Experimentally, unstrained Ag3AsS4 (Pmn21) has a volume of 22.33 Å³/atom (diffraction). With DFT-HSE06, we obtain for silver thioarsenate [#31] (-1% (100) biaxial strain) a cell volume per atom of 22.8 Å^3/atom.